Calculated properties

Compound	Space group	System	Theory	Remark	Result	measured
O8 Sc1 Ta2 Y1	P2	(010) in-plane biaxial strain of +1.5%	r2SCAN meta-GGA	-	volume 12.4 Å³ per atom	-
C4 Nb3 Ta1	Cmmm	-	PET-OMAD-S (machine-learned potential)	-	volume 11.0 Å³ per atom	-
As1 B2 Ga2 N3	Pmm2	pressure: 2 GPa	DFT-LDA	-	volume 12.8 Å³ per atom	-
As3 Cs1 Hg1 O6	R3	-	GGA-PBEsol	-	hole mass (harmonic mean over directions) 0.923 m_e	-
H2 K1 O3 P1 Te1	Cm	-1.2% [010] uniaxial strain	GGA-PBEsol	-	volume 16.2 Å³ per atom	-
C1 Si6 Sn5	Cm	+1.2% [100] uniaxial strain	GGA-PBE	-	density of states within about 0.4 eV of the Fermi level 0.389 states/eV per atom; energy relative to the unstrained cell 0.344 meV/atom; uniaxial stress, positive in tension 0.511 GPa	-
Bi1 Fe2 O6 Ti1	R3	-	PBE+U	-	largest spin moment on one atom 4.104 μB	-
rock-salt InN	Fm-3m	+0.8% biaxial strain in the (001) plane	GFN1-xTB (tight binding)	without LO-TO splitting	top optical phonon 267 cm⁻¹	InN (F-43m): highest zone-centre phonon 457 cm⁻¹ (film, Raman scattering)
Mo3 Ni1	Pm3̄m	-	PW91	-	volume 14.5 Å³ per atom	-
O9 Pb3 Ti2 Zr1	Pm	+4.5% shear deformation between [100] and [010]	MACE-MPA-0 (machine-learned potential)	-	energy relative to the unstrained cell 4.707 meV/atom; shear stress 2.265 GPa	-
Br3 I3 La2	P6̄	-	GGA-PBEsol	-	hole mass (harmonic mean over directions) 0.681 m_e; shear modulus (Hill average) 14.78 GPa; Young's modulus (Hill average) 37.72 GPa; elastic constant C11 39.91 GPa; elastic constant C12 13.79 GPa	-
TiTaC2	R-3m	-	GGA-PBEsol	without LO-TO splitting	top optical phonon 728 cm⁻¹	-
Ga1 Ir1 Th1	P6̄2m	-	r2SCAN meta-GGA	-	calculated band gap 0.00 eV	-
Cd1 Se3 Te4 Zn6	R3m	-	GGA-PBEsol	doubtful: the gap is so narrow that the bands may be crossed or inverted	calculated band gap 0.08 eV	-
B1 In1 N1 P1	P3m1	-	GGA-PBE	without LO-TO splitting	top optical phonon 906 cm⁻¹	-
Cd1 Se2 Zn1	P3m1	-	Stillinger-Weber (force field)	-	volume 25.1 Å³ per atom	-
rock-salt hafnium carbide	-	(001) in-plane biaxial strain of +2%	RPBE	-	lowest optical phonon at the zone centre (negative if imaginary) 364.9 cm⁻¹	-
monoclinic sodium hydroxide	P2₁/m	(001) in-plane biaxial strain of -2%	PET-MAD-S 1.6 (machine-learned potential)	-	volume 9.8 Å³ per atom	unstrained NaOH (P21/m): volume 10.98 Å³/atom (diffraction)
CdSe	-	sheet	GGA-PBEsol	-	ionization potential 5.08 eV	-
Ca1 Na1 O2	P4/mmm	-	revPBE	-	calculated band gap 0.00 eV	-
divanadium hydride	I4₁/amd	-	GGA-PBE	-	volume 9.6 Å³ per atom	-
Cu2 Mn1 O4 Sn1	Pmn2₁	-	PBE+U	-	lattice constant a 6.838 Å; lattice constant b 5.686 Å; lattice constant c 5.607 Å	-
CuAu-ordered GaAlN₂	P4̄m2	-	DFT-LDA	-	volume 10.7 Å³ per atom	-
zinc metastannate	P2/c	(001) in-plane biaxial strain of -2%	GGA-PBE	-	volume 11.4 Å³ per atom	-
S5 Se3 W4	Cm	-	MACE-MPA-0+D3(BJ) (machine-learned potential)	-	volume 18.9 Å³ per atom	-
Mn1 O6 Sr2 Ti1	P4/mmm	pressure: 8 GPa	HSE06 hybrid DFT	not the ground state	largest spin moment on one atom 2.738 μB	-
Cu1 Na1 S1	P4/nmm	(001) in-plane biaxial strain of +3%	GGA-PBEsol	-	lattice constant a 3.978 Å; lattice constant c 6.423 Å; density 3.875 g/cm³; mean distance to the nearest neighbour 2.561 Å; shortest distance from S to its first shell of neighbours 2.419 Å; longest distance from S to its first shell of neighbours 2.419 Å	-
As1 Bi1 I1 P1	P3m1	-	PBE+D3(BJ)	-	density of states within about 0.4 eV of the Fermi level 0.374 states/eV per atom	-
O1 P1 Y1 Zn1	R3̄m	(101̄0) in-plane biaxial strain of +0.8%	PET-OMAD-S (machine-learned potential)	-	volume 16.2 Å³ per atom	-
elpasolite cesium sodium lanthanum chloride	-	-	PBE0@PBE	-	calculated band gap 7.28 eV	-
Rb2PdNi3O6	C2/m	-	PBE+U	-	volume 17.3 Å³ per atom	-
fcc tin	-	-2.4% [111] uniaxial strain	GFN1-xTB (tight binding)	-	energy relative to the unstrained cell 9.834 meV/atom; uniaxial stress, positive in tension -6.306 GPa	-